formula; symmetry; case; functional; heat of formation [eV atom⁻¹]; expt.
CaIrSi; P2_13, #198; -; r²SCAN; -0.8; -
Zn4Se3Br2; I-4m2, #119; -; r2SCAN+rVV10; -0.9; -
AgAlTe2; Ibam, #72; no spin; r2SCAN+rVV10; -0.4; -
YHf2Zr10C8O8; C2/m, #12; -; r²SCAN; -2.1; -
BiTa6O10(AsO4)5; P1, #1; -; r2SCAN+rVV10; -2.2; -
Al2Se3; Cc, #9; -; r²SCAN; -1.0; formation enthalpy -569 kJ/mol (298 K, thermochemical tables)
Ca5La2Ti8O24; Pm, #6; -; PBE0; -3.3; -
Cs2K2Mg3F10; I4/mmm, #139; -; r²SCAN; -3.5; -
CaBePH; P3m1, #156; -; HSE; -0.8; -
BaSrCdTe3; Pnma; -; r2SCAN+rVV10; -1.5; -
Rh4Pd2Pt; R-3m, #166; -; r²SCAN; 0.0; -
Ta2TcB2; P4/mbm, #127; -; r²SCAN; -0.8; -